cesium dichloroiodide in R-3m | DFT (r2SCAN) | V/N 36.3 Å³ per atom [experiment: volume 35.27 Å³/atom (diffraction)]
Sn3Ge2C in I-4m2 | r2SCAN+D3(BJ) | ΔH_f 0.45 eV per atom
ZrIr2 in Cmmm | DFT-LDA | electronic density of states near the Fermi level (within about 0.2 eV) 0.594 states/eV per atom
TiRuRh2 in P4/mmm | LAK | ΔH_f -0.48 eV per atom
AgZn4Al2 in C2/m | DFT (r2SCAN) | lowest zone-center optical phonon frequency (negative if imaginary) -39.85 cm^-1
B2 PdIn, ε_biax = -1% in the (111) plane | DFT-LDA | electronic density of states near the Fermi level (within about 0.2 eV) 0.337 states/eV per atom | average band velocity magnitude at E_F 10.27 10⁵ m/s | elastic strain energy 2.111 meV/atom | half-trace of the in-plane stress tensor (compression negative) -2.438 GPa
LaTi2Ir2 in I4/mmm | vdW-DF2 | ΔH_f -0.93 eV per atom
RuHCl6 in C2/m, P = 2 GPa | DFT-LDA (remark: doubtful: the gap is so narrow that the bands may be crossed or inverted) | computed band gap 0.11 eV